First-principles data

crystal	symmetry	functional	result	measured
TiSrAsO	P6_3mc	DFT-r2SCAN	Ti quadrupolar coupling magnitude 17.5 MHz; frequency of the uppermost Ti NQR line 3.73 MHz; zz component of the As electric-field-gradient tensor in its principal axis system 3.73 ×10²¹ V/m²; asymmetry parameter of the electric field gradient at As 0.21; As quadrupolar coupling magnitude 28.1 MHz; frequency of the uppermost As NQR line 14.1 MHz	-
Rb2PbSeS	P21/m	r2SCAN+rVV10	S quadrupolar coupling magnitude 17.4 MHz; frequency of the uppermost S NQR line 8.75 MHz	-
ordered Ta0.5Nb2.5Ru	I4/mmm	DFT-r2SCAN	Ru quadrupolar coupling magnitude 92.2 MHz; frequency of the uppermost Ru NQR line 27.6 MHz	-
GaNiNd3Se7	P6_3	DFT-r2SCAN	Ga quadrupolar coupling magnitude 3.97 MHz; frequency of the uppermost Ga NQR line 1.98 MHz	-
KCr3(SO4)2(OH)6	R-3m	r2SCAN+U	Cr quadrupolar coupling magnitude 18.7 MHz; frequency of the uppermost Cr NQR line 9.35 MHz; zz component of the H electric-field-gradient tensor in its principal axis system 3.87 ×10²¹ V/m²; asymmetry parameter of the electric field gradient at H 0.08; H quadrupolar coupling magnitude 0.268 MHz; frequency of the uppermost H NQR line 0.206 MHz	quadrupole coupling 0.214 MHz (for H, for ²H, by magic-angle-spinning NMR, on a deuterated powder)
AlBiBa2S5	Pnma	r2SCAN+rVV10	Bi quadrupolar coupling magnitude 470 MHz; frequency of the uppermost Bi NQR line 77.2 MHz; zz component of the Al electric-field-gradient tensor in its principal axis system -1.43 ×10²¹ V/m²; asymmetry parameter of the electric field gradient at Al 0.96; Al quadrupolar coupling magnitude 5.08 MHz; frequency of the uppermost Al NQR line 1.35 MHz	-
Ga2Ag5Mg	I4/mmm	DFT-r2SCAN	Ga quadrupolar coupling magnitude 11.4 MHz; frequency of the uppermost Ga NQR line 5.87 MHz	-
Gd3Ga5O12	Ia-3d	DFT-r2SCAN	O quadrupolar coupling magnitude 3.85 MHz; frequency of the uppermost O NQR line 1.09 MHz	-
CrSc6Sb2	P-62m	DFT-r2SCAN	Sb quadrupolar coupling magnitude 20.4 MHz; frequency of the uppermost Sb NQR line 6.11 MHz	-
K3GdGe3O10H2	Pnma	DFT-r2SCAN	H quadrupolar coupling magnitude 0.184 MHz; frequency of the uppermost H NQR line 0.143 MHz	-
MoCaSrBaO6	F-43m	DFT-r2SCAN	O quadrupolar coupling magnitude 0.607 MHz; frequency of the uppermost O NQR line 0.171 MHz	-
Rb2KInSb2	Ibam	r2SCAN+rVV10	K quadrupolar coupling magnitude 2.93 MHz; frequency of the uppermost K NQR line 1.66 MHz; zz component of the In electric-field-gradient tensor in its principal axis system 0.81 ×10²¹ V/m²; asymmetry parameter of the electric field gradient at In 0.50; In quadrupolar coupling magnitude 15.2 MHz; frequency of the uppermost In NQR line 2.48 MHz	-